We ran BLYP on Sr3In4O9 (R3, No. 146) (remark: doubtful: it includes the strain energy of another functional's geometry) and found that its ΔHf is -2.07 eV/atom.
We ran HSE12s on BeZnTe2 (P-4m2, No. 115) (+0.8% uniaxial strain along [110]) and found that its calculated direct gap Eg,dir is 2.770 eV.
We ran PET-OMat-S (machine-learned potential) on Cd2GeSiBi4 (I-4, No. 82) (at 3 GPa) (remark: without LO-TO splitting) and found that its highest-frequency Γ mode without LO–TO splitting is 297 cm⁻¹.
When GaAl3N4 (Amm2) is calculated with PBEsol, the calculated electronic band gap is 3.11 eV. When Al0.75Ga0.25N (alloy, wurtzite, P63mc) is measured, the band gap is 5.25 eV (film, 300 K, deep-UV photoluminescence).
We ran r²SCAN+SOC on Hf5TiS6 (P-62m, No. 189) (+1% biaxial strain in the (0001) plane) and found that its atomic volume is 17.0 A^3/atom.
We ran PBEsol on Hf4AuGeN2 (P-6m2) and found that its minimum optical phonon frequency ω_min at the Γ point (imaginary modes negative) is 53.67 cm⁻¹, its phonon-limited in-plane resistivity ρab at 300 K is 23.21 μΩ-cm, its phonon-limited resistivity along the c axis at 300 K is 102.4 μΩ-cm, its EPC constant λ is 0.385 and its mean free path le of conduction electrons at 300 K is 6.770 nm.
When Co2CuAl (Fm-3m) (on the lattice of Rh2CuAl) is calculated with r²SCAN+SOC, the calculated electronic band gap is 0.00 eV.
When Sr2ZnGe3 (Cm, No. 8) is calculated with PET-OMat-S (machine-learned potential) (remark: without LO-TO splitting), the highest-frequency Γ mode without LO–TO splitting is 202 cm⁻¹.
We ran HSE06 on Ge2STe (R3m, No. 160) (at 2 GPa) and found that its calculated direct gap Eg,dir is 0.705 eV.
When Hf2ZrS5Se (Cm) is calculated with BEEF-vdW, the atomic volume is 24.9 A^3/atom.
When LaYAgZn (F-43m, No. 216) is calculated with PBEsol+SOC, the single-crystal elastic constant C44 is 32.36 GPa, the Poisson's ratio νH in the Hill approximation is 0.332, the longitudinal sound velocity vl (polycrystalline) is 3.703 km s⁻¹, the polycrystalline transverse sound velocity is 1.858 km s⁻¹ and the elastic Debye temperature θD is 214.1 K.
When ZrF4 (Fdd2) is calculated with PBEsol, the ρ_calc is 3.629 g/cm^3, the average nearest-neighbor distance is 1.966 angstrom, the unit-cell edge length a is 9.545 angstrom, the b lattice parameter is 10.59 angstrom and the Zr-site bond length averaged over the 6 nearest neighbours is 2.036 angstrom. As measured, ZrF4 (monoclinic, C2/c) has a density of 4.6 g/cm³ (single crystal).
When Co3CuAl4 (P4/mmm, No. 123) is calculated with optPBE-vdW (remark: without LO-TO splitting), the highest-frequency Γ mode without LO–TO splitting is 384 cm⁻¹.
We ran PBEsol on LiCuTe (F-43m, No. 216) and found that its me* is 0.13 m_e.
When BaGaTaO5 (C2/c) is calculated with PBEsol, the directionally averaged hole effective mass (harmonic mean) is 2.773 m_e.
We ran HSE06 on CdIn2SnO6 (R-3, No. 148) (remark: doubtful: it includes the strain energy of another functional's geometry) and found that its ΔHf is -1.46 eV/atom.
We ran r²SCAN on Sn4GeSi3 (Pmm2) (remark: without LO-TO splitting) and found that its highest-frequency Γ mode without LO–TO splitting is 389 cm⁻¹.
When Mg3N2 (R-3c) (-1% uniaxial strain along [0001]) is calculated with PBEsol, the minimum optical phonon frequency ω_min at the Γ point (imaginary modes negative) is 222.0 cm⁻¹, the isotropic average of the lattice thermal conductivity tensor at 300 K is 14.86 W/m-K, the 300 K lattice thermal conductivity (LTC) transverse to the c axis is 14.39 W/m-K, the lattice thermal conductivity in the c direction at 300 K is 15.80 W/m-K and the orientation-averaged phonon thermal conductivity at 300 K for isotopically pure material is 15.51 W/m-K.
When D019 WCo3 (P63/mmc) (-2% uniaxial strain along [0001]) is calculated with r²SCAN+rVV10, the magnetization M is 0.31 μB/atom.
When HfTiRu2 (Fm-3m, No. 225) (+2.4% biaxial strain in the (001) plane, other dimensions held) is calculated with PBEsol, the near-Fermi-level density of states (DOS, window half-width ≈ 0.2 eV) is 0.227 states/eV per atom, the strain energy Es is 28.07 meV atom⁻¹ and the half-trace of the in-plane stress tensor (compression negative) is 11.59 GPa.
When LaYPt2 (Amm2) is calculated with BEEF-vdW, the ΔHf is -1.21 eV/atom.
When Ag2TlBiCl6 (R3) (+3% biaxial strain in the (0001) plane, other dimensions held) is calculated with r²SCAN, the minimum optical phonon frequency ω_min at the Γ point (imaginary modes negative) is 30.46 cm⁻¹, the average electronic part of the relative permittivity is 3.774, the long-wavelength index of refraction (isotropic average) is 1.943 and the birefringence n∥ − n⊥ relative to the optic axis is -0.055.
We ran PBEsol on Rh2CuAl5 (Pm) and found that its near-Fermi-level density of states (DOS, window half-width ≈ 0.2 eV) is 0.272 states/eV per atom, its VRH shear modulus G is 74.90 GPa, its Young's modulus (Voigt–Reuss–Hill average) is 191.6 GPa, its Poisson's ratio νH in the Hill approximation is 0.279, its longitudinal sound velocity vl (polycrystalline) is 6.371 km s⁻¹ and its polycrystalline transverse sound velocity is 3.529 km s⁻¹.
When InAl3BAs5 (R3m, No. 160) is calculated with optB88-vdW (remark: doubtful: it includes the strain energy of another functional's geometry), the ΔHf is -0.22 eV/atom.
When ZrPt5Sb (P4/mmm, No. 123) is calculated with rev-vdW-DF2, the near-Fermi-level density of states (DOS, window half-width ≈ 0.2 eV) is 0.518 states/eV per atom.
When LaCu4Zn2 (I4/mmm) is calculated with PET-OMat-S (machine-learned potential), the minimum optical phonon frequency ω_min at the Γ point (imaginary modes negative) is 93.96 cm⁻¹.
We ran r²SCAN+D3(BJ)-ATM+SOC on CsK2SbO4 (I-42m, No. 121) (at 5 GPa) and found that its atomic volume is 19.0 A^3/atom.
When Ag2LiInBr2Cl4 (P1, No. 1) (on the lattice of Na2LiInBr2Cl4) is calculated with r²SCAN, the calculated electronic band gap is 2.16 eV.
We ran PET-OMat-S (machine-learned potential) on Ca6SnSe2S6 (Fm-3m, No. 225) and found that its minimum optical phonon frequency ω_min at the Γ point (imaginary modes negative) is 86.80 cm⁻¹.
When Mg2Y2LuIn (P-3m1, No. 164) (+0.75% biaxial strain in the (0001) plane) is calculated with r²SCAN, the calculated electronic band gap is 0.00 eV.
When Sn2CSi (R3m, No. 160) is calculated with LDA (remark: doubtful), the near-Fermi-level density of states (DOS, window half-width ≈ 0.2 eV) is 0.396 states/eV per atom.
We ran r²SCAN on La2RhPd (Amm2, No. 38) and found that its atomic volume is 24.5 A^3/atom.